DFT results

With HSE06, we obtain for fcc argon (space group Fm-3m, cubic) a computed E_g of 10.41 eV. Experimentally, it has a band gap of 14.2 eV (fcc).
With r2SCAN, we obtain for Rh4IrPt3 (space group C2/m, monoclinic) a computed E_g of 0.00 eV.
With r2SCAN+rVV10, we obtain for Zr2VTe6 (space group C2/m, monoclinic) a computed E_g of 0.00 eV.
Calculations on Sr6YGa(BO3)6 (space group R-3, rhombohedral) with HSE06 yield a computed E_g of 6.53 eV.
Calculations on MoO3 (molybdenum trioxide) (space group P63/m, hexagonal) with HSE06 yield a computed E_g of 4.32 eV. In the lab, MoO3 (orthorhombic alpha-MoO3, Pnma) shows a band gap of 3.2 eV.
With HSE06, we obtain for Ca3DyAs3 (space group Cc) (remark: 4f levels left out) a computed E_g of 1.43 eV.
With HSE06, we obtain for Ra2SrF6 (space group Immm, orthorhombic) a computed E_g of 7.98 eV.
Calculations on Mg5Zr (space group P-1, triclinic) with r2SCAN yield a computed E_g of 0.00 eV.
With r2SCAN, we obtain for Ba2La3NpN6 (space group C2/m, monoclinic) a computed E_g of 0.00 eV.
Calculations on Ca2Pt4AgSn3 (space group P-4m2) with r2SCAN yield a computed E_g of 0.00 eV.
Calculations on C10H11ClO4S (space group P21, monoclinic) with HSE06 yield a computed E_g of 5.04 eV.
Calculations on Hg3AsI3 (space group Pm, monoclinic) with r2SCAN+rVV10 yield a computed E_g of 0.62 eV.
With r2SCAN, we obtain for Nb5Rh6Pd (space group Immm) a computed E_g of 0.00 eV.
With r2SCAN, we obtain for YZrO3 (space group C2) a computed E_g of 0.69 eV.
With HSE06, we obtain for Y2Ti3O9 (space group Pnma, orthorhombic) a computed E_g of 3.88 eV.
With r2SCAN, we obtain for Na6ZrO5 (space group I4mm, tetragonal) a computed E_g of 3.21 eV.